Relaxed structures from a DFT study of interstitial W in Si2CN4 (Aea2)

They can include metastable forms and reference structures, such as a clean host or a free molecule. Learned potentials proposed many of the starting structures, and made any amorphous part.

A periodic cell (C12N48Si24W, charge +1, atomic moments summing to 0.8 μB), relaxed in r2SCAN with forces of up to 0.16 eV/Å left:
85
Lattice="10.9346 0 0 5.4673 -6.963 -7.2743 5.4673 6.963 -7.2743" pbc="T T T"
C 11.549 0.018 -14.358
C 16.21 0.067 -14.313
C 13.521 0.078 -12.372
N 13.692 -1.232 -12.185
N 19.35 -1.094 -11.859
C 19.198 0.103 -11.893
N 19.039 1.298 -11.863
N 13.498 1.125 -11.671
Si 13.143 -4.15 -9.664
Si 7.65 -4.124 -9.749
Si 10.395 -2.806 -9.688
Si 15.881 -2.833 -9.69
Si 11.469 2.81 -9.679
Si 16.923 2.797 -9.719
Si 8.713 4.139 -9.666
Si 14.207 4.152 -9.701
N 16.316 -1.224 -9.45
C 16.427 -0.024 -9.49
N 16.556 1.174 -9.471
N 10.712 -1.173 -9.397
C 10.881 0.022 -9.393
N 11.028 1.219 -9.315
N 17.08 -3.847 -8.966
N 14.351 -3.137 -8.951
N 10.254 3.846 -8.955
N 11.619 -3.773 -8.94
N 8.889 -3.255 -8.949
N 7.519 3.115 -8.948
N 12.981 3.205 -8.94
N 15.73 3.78 -8.95
Si 5.946 -4.274 -7.277
Si 11.484 -4.095 -7.266
Si 8.676 -2.933 -7.268
Si 14.225 -2.754 -7.272
Si 7.65 2.666 -7.284
Si 13.169 2.903 -7.265
Si 15.959 4.122 -7.278
Si 10.37 4.181 -7.286
N 5.392 -5.88 -7.152
N 11.202 -5.799 -7.009
N 8.253 -1.311 -7.019
N 13.943 -1.097 -7.023
C 8.198 -0.112 -7.035
C 13.709 0.088 -7.008
N 8.155 1.099 -6.988
N 5.882 5.648 -7.049
N 10.191 5.912 -7.022
N 13.478 1.275 -6.928
W 7.867 5.967 -6.872
N 8.823 3.76 -6.551
N 7.49 -3.932 -6.527
N 12.97 -3.684 -6.516
N 10.21 -3.227 -6.519
N 15.714 -3.21 -6.52
N 6.136 3.014 -6.521
N 11.647 3.353 -6.523
N 14.403 3.907 -6.544
Si 4.964 -2.825 -4.852
Si 10.371 -2.798 -4.855
Si 11.477 2.877 -4.871
Si 14.228 4.241 -4.857
Si 7.663 -4.232 -4.825
Si 13.143 -4.053 -4.844
Si 5.968 2.771 -4.816
Si 8.699 4.078 -4.817
N 10.727 -1.148 -4.667
C 10.922 0.044 -4.706
N 11.119 1.236 -4.701
N 5.415 -1.213 -4.623
C 5.486 -0.014 -4.56
N 5.555 1.186 -4.422
N 6.133 -3.832 -4.085
N 11.619 -3.735 -4.1
N 8.867 -3.182 -4.103
N 3.405 -3.045 -4.08
N 7.497 3.133 -4.076
N 12.983 3.268 -4.128
N 4.795 3.827 -4.104
N 10.226 3.798 -4.107
N 2.57 1.142 -2.438
N 8.421 -1.179 -2.129
C 2.672 -0.004 -2.136
C 8.24 0.013 -2.145
N 8.046 1.202 -2.101
N 2.769 -1.206 -1.786

A periodic cell (C12N48Si24W, charge +3, atomic moments summing to 0.9 μB), relaxed in r2SCAN with forces of up to 0.15 eV/Å left:
85
Lattice="10.9346 0 0 5.4673 -6.963 -7.2743 5.4673 6.963 -7.2743" pbc="T T T"
C 11.076 -0.052 -14.388
C 16.183 0.091 -14.317
C 13.519 -0.002 -12.354
N 13.648 -1.294 -12.173
N 19.348 -1.102 -11.865
C 19.196 0.095 -11.899
N 19.057 1.292 -11.892
N 13.458 1.103 -11.794
Si 7.664 -4.101 -9.748
Si 10.41 -2.794 -9.696
Si 15.873 -2.818 -9.698
Si 11.467 2.802 -9.685
Si 16.928 2.783 -9.734
Si 8.716 4.12 -9.682
Si 14.207 4.142 -9.706
Si 13.146 -4.177 -9.648
N 16.334 -1.228 -9.45
C 16.441 -0.028 -9.483
N 16.562 1.17 -9.457
N 10.736 -1.173 -9.388
C 10.888 0.024 -9.387
N 11.024 1.222 -9.316
N 17.08 -3.839 -8.971
N 8.896 -3.232 -8.952
N 14.349 -3.135 -8.961
N 12.978 3.2 -8.95
N 15.735 3.768 -8.958
N 10.26 3.86 -8.962
N 11.618 -3.784 -8.948
N 7.519 3.115 -8.95
Si 5.978 -4.109 -7.289
Si 11.49 -4.066 -7.273
Si 8.709 -2.875 -7.278
Si 14.206 -2.73 -7.288
Si 7.645 2.665 -7.298
Si 13.163 2.893 -7.277
Si 15.927 4.055 -7.291
Si 10.407 4.195 -7.302
N 5.59 -5.832 -7.099
N 5.857 5.665 -7.068
N 11.176 -5.785 -7.011
N 8.275 -1.257 -7.015
N 13.942 -1.086 -7.024
C 8.255 -0.058 -7.001
C 13.705 0.096 -7.002
N 10.141 5.93 -7.026
N 8.245 1.158 -6.926
N 13.477 1.282 -6.914
W 7.968 5.835 -6.89
N 8.795 3.859 -6.565
N 7.501 -3.885 -6.54
N 12.978 -3.687 -6.527
N 10.218 -3.211 -6.52
N 15.697 -3.201 -6.518
N 6.155 3.046 -6.514
N 11.646 3.354 -6.519
N 14.393 3.907 -6.545
Si 13.145 -4.062 -4.855
Si 10.383 -2.799 -4.851
Si 11.491 2.855 -4.869
Si 14.235 4.237 -4.851
Si 7.661 -4.203 -4.836
Si 4.96 -2.817 -4.84
Si 5.963 2.756 -4.808
Si 8.706 4.02 -4.781
C 10.925 0.034 -4.686
N 11.125 1.227 -4.681
N 5.436 -1.22 -4.619
N 10.726 -1.155 -4.636
C 5.477 -0.019 -4.569
N 5.512 1.183 -4.445
N 6.132 -3.85 -4.1
N 11.624 -3.75 -4.11
N 8.876 -3.211 -4.104
N 3.404 -3.051 -4.089
N 7.507 3.073 -4.072
N 12.998 3.246 -4.128
N 4.81 3.837 -4.111
N 10.239 3.788 -4.109
N 2.546 1.144 -2.345
N 8.441 -1.188 -2.129
C 2.662 -0.019 -2.15
C 8.249 0.001 -2.123
N 8.076 1.192 -2.026
N 2.742 -1.224 -1.786

A periodic cell (C12N48Si24W, charge +5, atomic moments summing to 0.9 μB), relaxed in r2SCAN with forces of up to 0.34 eV/Å left:
85
Lattice="10.9346 0 0 5.4673 -6.963 -7.2743 5.4673 6.963 -7.2743" pbc="T T T"
C 10.958 0.038 -14.284
C 16.219 -0.134 -14.004
N 19.324 -1.236 -11.779
N 13.724 -1.057 -11.787
C 19.172 -0.038 -11.797
C 13.613 0.171 -11.843
N 13.512 1.352 -11.839
N 19.004 1.155 -11.748
N 16.215 -1.179 -9.809
Si 7.632 -4.18 -9.691
Si 10.397 -2.883 -9.694
Si 15.833 -2.802 -9.704
Si 11.495 2.771 -9.736
Si 16.907 2.789 -9.692
Si 8.722 4.153 -9.693
Si 14.229 4.179 -9.708
Si 13.128 -4.067 -9.628
C 16.371 0.001 -9.581
N 10.877 -1.279 -9.472
C 11.02 -0.075 -9.51
N 11.171 1.128 -9.488
N 16.527 1.173 -9.343
N 17.043 -3.765 -8.973
N 8.869 -3.213 -8.965
N 7.528 3.111 -8.966
N 13.001 3.224 -8.981
N 10.262 3.755 -8.958
N 15.736 3.839 -8.967
N 11.589 -3.955 -8.923
N 14.33 -3.125 -8.914
Si 5.95 -4.108 -7.277
Si 8.749 -2.881 -7.311
Si 7.609 2.809 -7.322
Si 13.234 2.789 -7.328
Si 10.459 3.985 -7.323
Si 15.879 4.214 -7.286
Si 11.469 -4.25 -7.236
Si 14.148 -2.811 -7.218
N 8.526 -1.14 -7.107
N 11.076 -5.987 -6.954
N 5.607 -5.726 -6.991
C 8.376 0.016 -6.956
C 13.633 -0.029 -7.01
N 13.582 1.178 -7.024
N 5.383 5.798 -6.972
N 13.662 -1.231 -6.912
N 8.298 1.259 -6.707
N 11.694 3.125 -6.562
N 6.132 3.154 -6.559
N 12.983 -3.913 -6.518
N 7.468 -3.679 -6.534
N 10.23 -3.296 -6.523
N 15.688 -3.12 -6.522
N 14.371 3.813 -6.542
N 10.383 5.624 -6.487
N 8.921 3.62 -6.425
Si 9.296 4.885 -5.249
Si 7.638 -3.988 -4.861
Si 10.433 -2.889 -4.868
Si 5.944 2.788 -4.894
Si 11.556 2.791 -4.899
Si 14.205 4.13 -4.86
Si 13.158 -4.208 -4.814
Si 4.887 -2.781 -4.85
N 10.885 -1.186 -4.766
C 10.855 -0.008 -4.762
W 8.711 2.078 -4.812
C 5.726 -0.02 -4.687
N 6.261 1.103 -4.709
N 10.696 1.248 -4.702
N 5.25 -1.107 -4.605
N 10.156 3.697 -4.202
N 11.616 -3.828 -4.094
N 6.138 -3.698 -4.102
N 3.385 -3.138 -4.095
N 8.893 -3.039 -4.13
N 12.986 3.117 -4.113
N 4.743 3.642 -4.082
N 7.444 3.229 -4.049
N 8.413 1.323 -2.767
C 8.442 0.103 -2.454
N 8.46 -1.057 -2.219
N 2.463 1.144 -2.186
C 2.694 -0.035 -2.122
N 2.923 -1.217 -1.991

A periodic cell (C12N48Si24W, charge +1, atomic moments summing to 0.8 μB), relaxed in r2SCAN with forces of up to 0.21 eV/Å left:
85
Lattice="10.9346 0 0 5.4673 -6.963 -7.2743 5.4673 6.963 -7.2743" pbc="T T T"
C 10.986 -0.057 -14.312
C 16.246 -0.034 -13.868
W 16.051 0.997 -12.062
C 18.944 -0.067 -11.951
C 14.27 -0.036 -11.972
N 19.401 -1.164 -11.905
N 13.587 -1.105 -11.94
N 18.389 1.049 -11.942
N 14.069 1.297 -11.928
N 16.442 1.147 -9.909
Si 7.656 -4.203 -9.738
Si 13.146 -4.148 -9.717
Si 10.391 -2.873 -9.726
Si 15.866 -2.849 -9.687
Si 11.474 2.761 -9.708
Si 16.914 2.841 -9.723
Si 8.734 4.061 -9.736
Si 14.186 4.176 -9.693
C 16.362 -0.049 -9.566
N 10.732 -1.245 -9.465
C 10.946 -0.059 -9.482
N 11.145 1.13 -9.432
N 16.281 -1.202 -9.268
N 11.609 -3.839 -8.969
N 17.078 -3.843 -8.967
N 8.877 -3.244 -8.976
N 14.341 -3.145 -8.959
N 7.496 3.095 -8.982
N 12.986 3.164 -8.976
N 10.237 3.73 -8.981
N 15.699 3.732 -8.953
Si 6.008 -4.202 -7.28
Si 11.435 -4.104 -7.292
Si 8.705 -2.814 -7.32
Si 14.21 -2.807 -7.277
Si 7.702 2.812 -7.275
Si 13.113 2.832 -7.289
Si 15.892 4.099 -7.274
Si 10.395 4.248 -7.323
N 10.754 5.898 -7.312
N 8.229 -1.212 -7.092
C 8.189 -0.006 -7.086
N 5.651 -5.821 -6.972
N 13.84 -1.19 -6.962
C 13.636 0.001 -7.015
N 8.134 1.197 -7.032
N 13.433 1.19 -7.009
N 5.377 5.71 -7.047
N 10.951 -5.681 -6.737
N 12.976 -3.802 -6.562
N 10.251 -3.057 -6.564
N 8.876 3.846 -6.556
N 7.533 -3.824 -6.546
N 15.724 -3.215 -6.546
N 6.155 3.089 -6.549
N 11.62 3.28 -6.547
N 14.364 3.767 -6.542
Si 13.101 -4.18 -4.905
Si 7.747 -4.135 -4.867
Si 4.964 -2.914 -4.862
Si 10.38 -2.664 -4.89
Si 6.027 2.739 -4.864
Si 11.421 2.933 -4.88
Si 14.228 4.097 -4.872
Si 8.672 4.258 -4.874
N 10.875 -1.098 -4.572
C 5.487 -0.095 -4.591
C 10.928 0.112 -4.627
N 5.708 1.092 -4.596
N 10.991 1.312 -4.618
N 5.263 -1.284 -4.531
N 11.551 -3.778 -4.165
N 6.196 -3.906 -4.133
N 3.445 -3.373 -4.122
N 8.874 -3.035 -4.123
N 7.525 3.174 -4.117
N 12.952 3.225 -4.12
N 4.782 3.701 -4.122
N 10.232 3.931 -4.11
N 2.816 -1.282 -2.318
C 2.691 -0.081 -2.317
N 2.544 1.117 -2.283
N 8.097 1.208 -2.153
C 8.248 0.014 -2.135
N 8.422 -1.177 -2.046

A periodic cell (C12N48Si24W, charge -2), relaxed in r2SCAN with forces of up to 0.62 eV/Å left:
85
Lattice="10.9346 0 0 5.4673 -6.963 -7.2743 5.4673 6.963 -7.2743" pbc="T T T"
C 10.913 0.041 -14.324
C 16.394 0.022 -14.298
N 19.205 -1.176 -11.866
C 13.586 0.007 -11.91
C 19.113 0.032 -11.882
N 13.538 1.208 -11.918
N 13.612 -1.207 -11.846
N 19.007 1.235 -11.844
Si 7.654 -4.165 -9.707
Si 13.137 -4.246 -9.715
Si 10.406 -2.847 -9.704
Si 15.846 -2.794 -9.693
Si 11.479 2.796 -9.721
Si 16.962 2.832 -9.717
Si 8.758 4.137 -9.696
Si 14.202 4.145 -9.694
C 10.925 -0.03 -9.451
C 16.343 0.014 -9.456
N 11.038 1.172 -9.454
N 16.569 1.193 -9.541
N 10.823 -1.232 -9.399
N 16.085 -1.159 -9.332
N 11.637 -3.837 -8.961
N 17.089 -3.739 -8.954
N 14.353 -3.277 -8.952
N 8.908 -3.245 -8.958
N 13.006 3.096 -8.958
N 7.564 3.092 -8.94
N 10.277 3.785 -8.949
N 15.738 3.772 -8.947
Si 5.998 -4.085 -7.262
Si 11.471 -4.116 -7.254
Si 14.212 -2.816 -7.282
Si 8.735 -2.73 -7.296
N 8.352 -1.099 -7.32
Si 13.126 2.808 -7.264
Si 10.402 4.16 -7.28
Si 15.865 4.171 -7.282
Si 7.664 2.757 -7.235
N 13.763 -1.198 -7.144
N 11.111 -5.75 -6.976
N 5.602 -5.725 -7.033
C 13.614 -0.007 -7.048
N 5.294 5.806 -7.001
N 10.725 5.797 -6.997
N 13.436 1.181 -6.934
N 8.021 1.175 -6.605
N 13.004 -3.779 -6.518
N 7.528 -3.747 -6.537
N 10.267 -3.123 -6.533
N 15.73 -3.102 -6.523
C 8.238 -0.162 -6.464
N 6.146 3.21 -6.535
N 11.613 3.204 -6.52
N 8.88 3.805 -6.537
N 14.348 3.788 -6.522
Si 7.69 -4.093 -4.859
Si 5.886 2.761 -4.872
Si 8.705 4.19 -4.868
Si 13.192 -4.072 -4.83
Si 10.444 -2.673 -4.85
Si 5.063 -2.595 -4.846
Si 11.376 2.812 -4.847
Si 14.161 4.156 -4.846
N 5.672 -1.098 -4.676
N 10.926 -1.061 -4.661
C 10.281 0.05 -4.654
C 6.121 0.139 -4.644
W 8.297 0.812 -4.601
N 5.335 1.218 -4.606
N 10.547 1.342 -4.63
N 7.545 3.067 -4.17
N 6.167 -3.795 -4.109
N 11.666 -3.7 -4.099
N 8.927 -3.162 -4.107
N 3.49 -3.096 -4.108
N 12.939 3.146 -4.115
N 4.771 3.863 -4.119
N 10.246 3.941 -4.117
C 8.243 -0.259 -2.788
N 8.054 1.064 -2.573
C 2.667 -0.037 -2.161
N 2.439 1.147 -2.16
N 2.865 -1.224 -2.063
N 8.343 -1.238 -1.983

A periodic cell (C12N48Si24W, charge +1, atomic moments summing to 0.8 μB), relaxed in r2SCAN with forces of up to 0.24 eV/Å left:
85
Lattice="10.9346 0 0 5.4673 -6.963 -7.2743 5.4673 6.963 -7.2743" pbc="T T T"
C 11.537 0.009 -14.355
C 16.211 0.047 -14.312
C 13.523 0.069 -12.377
N 13.693 -1.241 -12.196
C 19.184 0.079 -11.872
N 19.337 -1.118 -11.839
N 19.024 1.273 -11.839
N 13.506 1.115 -11.674
Si 13.138 -4.154 -9.658
Si 7.639 -4.142 -9.737
Si 10.386 -2.828 -9.678
Si 15.874 -2.841 -9.678
Si 11.463 2.79 -9.671
Si 16.905 2.785 -9.708
Si 8.704 4.119 -9.656
Si 14.198 4.149 -9.692
C 16.406 -0.029 -9.475
N 10.695 -1.196 -9.377
N 16.305 -1.23 -9.446
C 10.885 -0.003 -9.379
N 16.518 1.17 -9.445
N 11.056 1.19 -9.309
N 17.071 -3.858 -8.953
N 11.612 -3.792 -8.931
N 8.881 -3.276 -8.938
N 14.345 -3.145 -8.937
N 7.502 3.102 -8.94
N 12.973 3.196 -8.934
N 10.243 3.817 -8.941
N 15.722 3.782 -8.942
Si 5.935 -4.279 -7.263
Si 11.48 -4.113 -7.256
Si 8.673 -2.946 -7.258
Si 14.216 -2.769 -7.257
Si 7.633 2.656 -7.275
Si 13.162 2.886 -7.259
Si 15.94 4.117 -7.268
Si 10.363 4.156 -7.275
N 5.382 -5.889 -7.141
N 11.183 -5.811 -7.007
N 8.263 -1.322 -7.006
N 13.909 -1.118 -7
C 8.183 -0.124 -7.024
C 13.695 0.07 -6.992
N 8.112 1.084 -6.98
N 5.869 5.638 -7.039
N 10.202 5.889 -7.023
N 13.48 1.261 -6.92
W 7.851 5.946 -6.869
N 7.484 -3.944 -6.519
N 12.967 -3.712 -6.504
N 10.206 -3.244 -6.511
N 15.708 -3.211 -6.505
N 6.123 3.015 -6.514
N 11.637 3.326 -6.514
N 8.813 3.744 -6.546
N 14.385 3.895 -6.531
Si 11.462 2.86 -4.859
Si 7.656 -4.241 -4.816
Si 13.131 -4.079 -4.831
Si 4.951 -2.839 -4.832
Si 10.362 -2.812 -4.847
Si 5.966 2.762 -4.811
Si 8.695 4.073 -4.814
Si 14.216 4.219 -4.842
N 10.736 -1.167 -4.662
C 10.914 0.027 -4.695
N 11.09 1.224 -4.684
N 5.384 -1.23 -4.566
C 5.484 -0.031 -4.54
N 5.585 1.168 -4.436
N 6.126 -3.85 -4.075
N 11.605 -3.756 -4.091
N 8.854 -3.182 -4.096
N 3.391 -3.07 -4.068
N 7.489 3.14 -4.068
N 12.969 3.245 -4.118
N 4.783 3.802 -4.093
N 10.218 3.791 -4.096
N 2.553 1.124 -2.422
N 8.407 -1.186 -2.105
C 2.659 -0.017 -2.095
C 8.237 0.007 -2.143
N 8.059 1.198 -2.123
N 2.763 -1.226 -1.77

A periodic cell (C24N96Si48W, charge +4, atomic moments summing to 1.7 μB), relaxed in r2SCAN:
169
Lattice="0 -13.9259 0 0 0 -14.5487 10.9346 -6.963 -7.2743" pbc="T T T"
N 10.258 -17.067 -21.063
Si 7.689 -18.028 -19.405
Si 10.409 -16.721 -19.375
Si 8.761 -9.728 -19.363
C 8.258 -6.907 -19.154
N 10.837 -15.093 -19.134
N 8.459 -8.097 -19.133
N 8.085 -5.717 -19.127
N 8.89 -17.047 -18.644
N 7.543 -10.708 -18.649
N 10.285 -10.111 -18.625
Si 8.727 -16.734 -16.958
Si 7.713 -11.119 -16.986
Si 4.965 -9.819 -16.966
Si 6.041 -4.206 -17.006
Si 10.433 -9.782 -16.924
C 8.198 -13.94 -16.719
N 8.11 -12.737 -16.735
N 10.87 -8.176 -16.667
C 5.438 -7 -16.701
N 5.581 -5.8 -16.709
N 8.267 -15.142 -16.631
N 5.266 -8.192 -16.616
N 7.535 -17.768 -16.233
N 10.253 -17.072 -16.23
N 6.177 -10.814 -16.231
N 3.455 -10.265 -16.215
N 8.902 -10.136 -16.212
N 4.82 -3.19 -16.242
Si 7.707 -18.117 -14.558
Si 4.969 -16.829 -14.572
Si 10.411 -16.732 -14.55
Si 6.049 -11.206 -14.572
Si 0.491 -11.055 -14.57
Si 2.202 -4.453 -14.562
C 0.049 -13.911 -14.489
Si 3.29 -10.006 -14.537
Si 8.729 -9.813 -14.53
W 2.283 -1.818 -14.492
N 0.225 -1.228 -14.515
N 4.539 -15.133 -14.353
C 5.099 -14.002 -14.398
N 5.594 -12.924 -14.405
N 0.002 -12.733 -14.425
N 10.743 -15.112 -14.252
C 2.683 -7.222 -14.29
C 8.119 -7.018 -14.266
N 2.494 -6.023 -14.315
C 10.919 -13.922 -14.248
N 2.863 -8.394 -14.209
N 8.273 -8.214 -14.225
N 7.937 -5.824 -14.24
N 6.199 -17.642 -13.779
N 8.904 -17.148 -13.804
N 2.039 -10.963 -13.807
N 7.539 -10.868 -13.803
N 4.788 -10.341 -13.784
N 10.257 -10.123 -13.785
N 0.848 -3.601 -13.785
N 3.433 -3.416 -13.78
N 2.599 -15.301 -12.434
N 0.114 -5.742 -12.151
Si 8.728 -16.762 -12.137
C 2.521 -14.085 -12.097
Si 2.163 -11.177 -12.098
Si 7.705 -11.145 -12.101
Si 4.948 -9.862 -12.128
Si 10.415 -9.745 -12.118
Si 6.031 -4.181 -12.106
Si 0.531 -4.13 -12.078
N 5.213 -8.191 -11.982
C 5.402 -6.999 -11.98
C 0.003 -6.942 -12.01
N 5.557 -5.796 -11.952
Si 3.28 -2.998 -12.043
N 8.293 -15.153 -11.886
C 8.198 -13.951 -11.861
N 2.424 -12.927 -11.876
N 8.086 -12.752 -11.774
N 10.81 -8.135 -11.811
N 7.528 -17.748 -11.364
N 10.25 -17.083 -11.385
N 0.673 -10.782 -11.37
N 6.188 -10.763 -11.365
N 3.437 -10.295 -11.385
N 8.897 -10.119 -11.378
N 4.8 -3.178 -11.359
N 2.054 -3.882 -11.309
Si 7.689 -18.061 -9.677
Si 4.943 -16.742 -9.657
Si 10.393 -16.701 -9.725
Si 0.511 -11.119 -9.671
Si 6.02 -11.107 -9.684
Si 3.266 -9.849 -9.712
Si 8.725 -9.755 -9.712
N 2.861 -8.222 -9.564
Si 2.212 -4.225 -9.607
N 5.24 -15.104 -9.468
N 10.807 -15.072 -9.47
C 5.47 -13.919 -9.457
C 2.73 -7.03 -9.478
N 0.094 -12.734 -9.424
N 5.682 -12.736 -9.409
C 8.272 -6.939 -9.411
N 2.595 -5.835 -9.356
N 8.082 -5.752 -9.392
C 0.007 -0.009 -9.429
N 8.499 -8.126 -9.348
N 2.051 -10.803 -8.956
N 4.785 -10.15 -8.961
N 10.241 -10.189 -8.952
N 6.17 -17.699 -8.94
N 8.9 -17.058 -8.948
N 7.524 -10.704 -8.94
N 0.684 -3.84 -8.921
N 3.422 -3.198 -8.937
Si 8.732 -16.68 -7.273
Si 2.22 -11.113 -7.267
Si 7.684 -11.062 -7.269
Si 4.949 -9.751 -7.291
Si 10.382 -9.791 -7.317
Si 6.012 -4.125 -7.257
Si 3.266 -2.803 -7.26
Si 0.529 -4.163 -7.234
N 5.313 -8.126 -7.053
N 2.876 -15.116 -7.006
N 8.409 -15.052 -7.003
C 2.739 -13.918 -7.01
C 8.259 -13.856 -7.022
N 8.134 -12.657 -6.981
C 5.483 -6.933 -7.04
N 5.658 -5.742 -6.967
N 2.6 -12.723 -6.948
N 0.154 -5.766 -6.9
N 7.53 -17.656 -6.525
N 0.697 -10.74 -6.542
N 6.181 -10.701 -6.524
N 3.436 -10.116 -6.541
N 8.934 -10.07 -6.51
N 2.057 -3.787 -6.512
N 4.793 -3.141 -6.52
Si 4.968 -16.701 -4.855
Si 0.53 -11.085 -4.875
Si 6.026 -11.077 -4.856
Si 3.297 -9.739 -4.874
Si 2.217 -4.141 -4.849
C 0.024 -13.901 -4.59
C 5.492 -13.897 -4.583
N 0.191 -12.708 -4.554
N 5.678 -12.709 -4.591
N 2.941 -8.114 -4.586
C 2.787 -6.922 -4.573
N 5.288 -15.087 -4.488
N 2.639 -5.725 -4.479
N 6.163 -17.703 -4.108
N 2.049 -10.69 -4.13
N 4.796 -10.129 -4.096
N 0.711 -3.762 -4.078
N 3.423 -3.121 -4.102
Si 2.178 -11.037 -2.485
Si 3.334 -2.822 -2.459
Si 0.531 -4.139 -2.434
N 2.487 -12.764 -2.337
C 2.633 -13.921 -2.193
C 0.123 -6.937 -2.15
N 0.408 -5.76 -2.024
N 2.723 -15.147 -1.913
N 0.695 -10.711 -1.684
N 2.058 -3.644 -1.546

A periodic cell (C24N96Si48W, charge +2), relaxed in r2SCAN with forces of up to 0.11 eV/Å left:
169
Lattice="0 -13.9259 0 0 0 -14.5487 10.9346 -6.963 -7.2743" pbc="T T T"
N 10.258 -17.247 -21.082
Si 7.651 -18.041 -19.404
Si 10.427 -16.84 -19.414
Si 8.798 -9.74 -19.399
N 10.863 -15.217 -19.24
C 8.244 -6.926 -19.17
N 8.53 -8.099 -19.133
N 7.967 -5.753 -19.147
N 8.899 -17.113 -18.657
N 7.55 -10.677 -18.659
N 10.296 -10.179 -18.655
Si 8.749 -16.719 -16.989
Si 7.719 -11.063 -16.991
Si 4.95 -9.751 -16.975
Si 10.455 -9.782 -16.978
Si 6.006 -4.119 -16.983
C 8.225 -13.891 -16.767
N 10.904 -8.17 -16.774
N 8.358 -15.09 -16.74
N 8.076 -12.694 -16.73
N 5.238 -8.116 -16.65
C 5.423 -6.924 -16.71
N 5.591 -5.729 -16.701
N 2.758 -15.165 -16.349
N 7.509 -17.668 -16.226
N 10.258 -17.08 -16.236
N 6.193 -10.707 -16.238
N 3.448 -10.212 -16.223
N 8.927 -10.092 -16.229
N 4.775 -3.133 -16.217
Si 7.661 -18.018 -14.551
Si 4.903 -16.714 -14.556
Si 10.408 -16.709 -14.562
Si 0.544 -11.238 -14.562
Si 6.072 -11.042 -14.569
Si 8.776 -9.715 -14.556
Si 2.191 -4.326 -14.56
Si 3.262 -9.875 -14.544
C 5.295 -13.853 -14.355
N 0.17 -12.915 -14.413
N 5.757 -12.764 -14.366
N 10.752 -15.082 -14.303
N 4.719 -14.969 -14.307
C 0.559 -14.088 -14.305
C 10.927 -13.891 -14.281
N 2.86 -8.245 -14.283
N 8.407 -8.083 -14.31
C 2.845 -7.045 -14.288
C 8.159 -6.904 -14.301
N 0.461 -1.443 -14.287
W 2.522 -14.959 -14.159
N 2.85 -5.829 -14.234
N 7.893 -5.728 -14.231
N 6.144 -17.559 -13.783
N 8.893 -17.082 -13.8
N 2.065 -10.875 -13.807
N 7.554 -10.692 -13.798
N 4.789 -10.206 -13.801
N 10.275 -10.082 -13.79
N 0.681 -4.056 -13.785
N 3.289 -3.116 -13.833
C 2.615 -13.897 -12.343
N 2.761 -15.189 -12.173
Si 8.745 -16.715 -12.12
Si 2.224 -11.186 -12.102
Si 7.715 -11.059 -12.113
Si 4.948 -9.783 -12.127
Si 10.439 -9.746 -12.111
Si 0.522 -4.285 -12.071
Si 6.005 -4.11 -12.117
Si 3.226 -2.921 -12.059
C 5.448 -6.936 -11.965
N 8.379 -15.084 -11.861
C 8.241 -13.885 -11.896
N 8.093 -12.689 -11.882
N 5.285 -8.131 -11.949
N 5.598 -5.736 -11.947
N 10.877 -8.145 -11.803
C 0.036 -7.065 -11.847
N 2.596 -12.81 -11.73
N 0.155 -5.873 -11.67
N 7.507 -17.67 -11.373
N 10.254 -17.109 -11.377
N 0.698 -10.835 -11.37
N 6.189 -10.715 -11.377
N 3.436 -10.173 -11.391
N 8.921 -10.081 -11.36
N 4.758 -3.162 -11.374
N 2.049 -3.889 -11.336
Si 7.661 -18.055 -9.696
Si 10.425 -16.801 -9.695
Si 4.929 -16.709 -9.685
Si 0.538 -11.127 -9.677
Si 6.042 -11.077 -9.697
Si 3.281 -9.799 -9.713
Si 8.787 -9.748 -9.674
Si 2.22 -4.19 -9.633
N 5.257 -15.074 -9.496
C 5.485 -13.889 -9.484
N 2.907 -8.17 -9.492
N 7.988 -5.768 -9.472
N 10.891 -15.207 -9.389
C 0.05 -13.93 -9.445
N 5.714 -12.71 -9.424
C 2.768 -6.978 -9.431
C 8.257 -6.942 -9.431
N 0.133 -12.731 -9.332
N 8.534 -8.114 -9.33
N 2.636 -5.782 -9.312
N 8.904 -17.116 -8.95
N 2.061 -10.747 -8.952
N 4.803 -10.128 -8.964
N 6.154 -17.662 -8.945
N 7.551 -10.7 -8.945
N 10.297 -10.198 -8.942
N 0.697 -3.812 -8.929
N 3.416 -3.151 -8.946
Si 8.766 -16.746 -7.273
Si 2.227 -11.071 -7.273
Si 7.717 -11.077 -7.274
Si 10.501 -9.93 -7.266
Si 4.971 -9.737 -7.295
Si 5.988 -4.092 -7.264
Si 3.262 -2.768 -7.27
Si 0.539 -4.128 -7.246
C 5.471 -6.909 -7.05
N 2.87 -15.079 -7.015
N 8.515 -15.087 -7.016
C 2.734 -13.881 -7.022
C 8.307 -13.897 -7.035
N 2.595 -12.686 -6.959
N 8.117 -12.702 -6.997
N 5.34 -8.108 -7.047
N 5.602 -5.711 -6.994
N 0.159 -5.736 -6.917
N 7.503 -17.65 -6.522
N 0.704 -10.698 -6.541
N 6.203 -10.694 -6.535
N 3.454 -10.096 -6.54
N 8.958 -10.082 -6.536
N 2.061 -3.752 -6.517
N 4.779 -3.107 -6.508
Si 0.545 -11.081 -4.879
Si 6.036 -11.041 -4.861
Si 3.293 -9.729 -4.871
Si 2.222 -4.119 -4.852
Si 4.93 -16.663 -4.833
C 0.069 -13.909 -4.606
C 5.476 -13.854 -4.586
N 0.218 -12.714 -4.607
N 5.668 -12.666 -4.579
N 2.901 -8.111 -4.596
C 2.791 -6.912 -4.607
N 5.268 -15.042 -4.509
N 2.688 -5.71 -4.547
N 6.141 -17.652 -4.097
N 2.067 -10.709 -4.127
N 4.806 -10.084 -4.105
N 0.698 -3.805 -4.106
N 3.391 -3.08 -4.08
Si 2.215 -11.087 -2.478
Si 0.534 -4.227 -2.454
Si 3.238 -2.866 -2.402
N 2.628 -12.793 -2.35
C 2.702 -13.963 -2.164
C 0.053 -7.045 -2.184
N 0.164 -5.844 -2.184
N 0.705 -10.859 -1.694
N 2.059 -3.89 -1.672
